KCl by rev-vdW-DF2 → lattice constant a 6.261 Å; vs experimental value: a = 6.277 Å (sylvite)
Sc3CrO6 in R-3, rhombohedral by PBE (remark: the highest of several in any direction) → ν_LO(Γ) 692 cm-1
filled skutterudite CeFe4P12 by r²SCAN → formation energy -0.6 eV/atom
chalcopyrite CdSiP2 by revPBE (remark: the highest of several in any direction) → ν_LO(Γ) 475 cm-1
GaAs by PBE → longitudinal sound speed 4.77 km/s, transverse sound speed c_T 2.83 km/s, Debye characteristic temperature 323 K; vs experimental value: longitudinal speed of sound 5.24 km/s, transverse speed of sound 3.35 km/s (300 K), Debye temperature 344 K (0 K)
powellite (CaMoO4) by HSEsol → calculated E_gap 5.0 eV; vs experimental value: band gap 4.5 eV (tetragonal scheelite, single crystal, optical absorption)
Ca2Fe2O5 in Pnma, orthorhombic by r2SCAN+U, Reuss's bound at 300 K → bulk modulus B 132 GPa
Ti2SnC MAX phase in P63/mmc by r2SCAN0 → bulk modulus B 158 GPa; vs experimental value: bulk modulus 152 GPa (211 MAX phase, hexagonal, powder, 300 K, high-pressure synchrotron XRD in DAC)
Be in P63/mmc, hexagonal by revTPSS → lattice constant a 2.262 Å, c lattice constant 3.558 Å; vs experimental value: a = 2.29, c = 3.58 Å (hcp, 298 K)
orthorhombic Sb2Se3 by PBE → mean atomic volume 30 Å³/atom; vs experimental value: volume 26.92 Å³/atom (diffraction)
orpiment (As2S3) in P21/c, monoclinic by PBE (remark: it relaxed far from the starting structure) → longitudinal sound speed 1.98 km/s, transverse sound speed c_T 1.15 km/s, Debye characteristic temperature 84.7 K; vs experimental value: As2S3 (amorphous): longitudinal speed of sound 2.6 km/s (298 K), transverse speed of sound 1.49 km/s (290 K), Debye temperature 450 K (calorimetric, glass, from Cp-T curves up to Tg, ±50 K, heat capacity curves)
Fe2TiO4 in Imma, orthorhombic by PET-OMATPES (a learned potential that was trained on r2SCAN), at its own relaxed structure and not DFT's (remark: in space group Pnma) → formation energy -2.1 eV/atom; vs experimental value: Fe2TiO4 (alloy, Fd-3m): formation enthalpy -1491 kJ/mol (298.15 K, assessed from experimental phase-equilibrium data)
AuGa2 in Fm-3m by r²SCAN → formation energy -0.2 eV/atom
Pb5Ge3O11 in P3, trigonal by HSE06 → polycrystalline shear modulus G 21.0 GPa, isotropic Young's modulus 51.7 GPa, isotropic Poisson's ratio 0.229, elastic stiffness constant C11 63.3 GPa, elastic stiffness constant C12 22.9 GPa, elastic stiffness constant C13 11.1 GPa; vs experimental value: shear modulus 23.91 GPa (trigonal, single crystal, 298 K, Hill average of single-crystal constants, adiabatic, resonance), Poisson's ratio 0.249 (trigonal, single crystal, 298 K, Hill average of single-crystal constants, adiabatic, ultrasonic pulse), C11 68 GPa (298 K, ultrasonic), C12 25.7 GPa (298 K, ultrasonic), C13 17.9 GPa (298 K, ultrasonic pulse superposition)
Li2ZrF6 in P-31m by PBE0 → formation energy -3.6 eV/atom
Ag8SnSe6 in Pmn21 by r2SCANh (remark: it relaxed far from the starting structure) → lattice constant a 8.030 Å, lattice parameter b 7.854 Å, c lattice constant 11.044 Å; vs experimental value: a = 7.917, b = 7.822, c = 11.045 Å (diffraction, on the paper's own axes)
OsO4 in C2/c, monoclinic by optB86b-vdW → formation energy -1.1 eV/atom; vs experimental value: formation enthalpy -394 kJ/mol (298 K, Kubaschewski thermochemical tables)
siderite (FeCO3) by B3LYP → μ_spin(Fe) 3.48 μB; vs experimental value: ordered moment 5 μB (calcite type, for Fe, neutron diffraction)
δ3-MoN by AM05 → bulk modulus B 370 GPa; vs experimental value: bulk modulus 345 GPa (powder, synchrotron X-ray diffraction in a diamond anvil cell)
Bi2MnTe4 in R-3m, rhombohedral by PBEsol → lattice constant a 4.272 Å, c lattice constant 40.385 Å; vs experimental value: a = 4.334, c = 40.91 Å (diffraction)
In2Te3 in Imm2, on the r2SCAN+rVV10 structure by DD-RSH-CAM with spin-orbit coupling → calculated minimum direct band gap 1.02 eV; vs experimental value: In2Te3 (F-43m): smallest direct gap 1.14 eV (298 K)
NiO in Fm-3m by r2SCANh → Debye characteristic temperature 638 K; vs experimental value: Debye temperature 578 K (NaCl structure, from elastic constants, from measured elastic constants)
trigonal Te by r2SCAN+D4 → lattice constant a 4.512 Å, c lattice constant 5.929 Å; vs experimental value: a = 4.45, c = 5.93 Å (298 K)
orthoferrite TmFeO3 by PBE0 (remark: 4f moments left out) → μ_spin(Fe) 3.98 μB
hexagonal CrH in P63/mmc, hexagonal by HSE06 → mean atomic volume 9 Å³/atom
GdScO3 in Pnma, on the r2SCAN structure by r2SCAN with its own U and V → μ_spin(Gd) 6.85 μB
cubic Laves phase LaIr2 by r²SCAN → lattice constant a 7.699 Å; vs experimental value: a = 7.688 Å (C15 Cu2Mg type)
ZrSe3 in P21/m, monoclinic by PBE0 → formation energy -1.2 eV/atom
Fe2B2O5 in P-1, triclinic by PBEsol → formation energy -1.7 eV/atom
BiSbTeSe2 in R3m by PBE → calculated E_gap 0.6 eV; vs experimental value: BiSbTeSe2 (alloy, R-3m): band gap 0.26 eV (5 K, onset of infrared transmittance)
CsSc(SeO3)2 in Pnma, orthorhombic by revTPSS → calculated minimum direct band gap 4.47 eV; vs experimental value: optical gap 5.2 eV (298 K, UV-vis diffuse reflectance)
beta-K2SO4 by r2SCAN+D4 (remark: without LO-TO splitting) → ω_max(Γ) 1168 cm-1; vs experimental value: highest zone-centre phonon 1146 cm⁻¹ (powder, Raman)